formula  symmetry  system  experimental value  method  remark  maximum site-projected spin moment [μ_B]
monoclinic MnZn5O6 (manganese zinc oxide)  No. 8  -  -  hybrid DFT (HSE06)  not the ground state  4.043
rhombohedral manganese metagermanate  No. 161  -2.4% (0001) biaxial strain  unstrained MnGeO3 (orthopyroxene (enstatite type), Pbca): ordered moment = 4.04 μB (for Mn, 4.2 K, second Mn sublattice, neutron diffraction)  RPBE  -  4.388
BiFeO3  R3m  -  BiFeO3 (rhombohedrally distorted perovskite, R3c): ordered moment = 4.11 μB (single crystal, for Fe)  DFT (r2SCAN)  -  3.970
hexagonal SrCo3Ni6As5 (strontium cobalt nickel arsenide)  No. 194  -  -  DFT (PBE)  -  0.000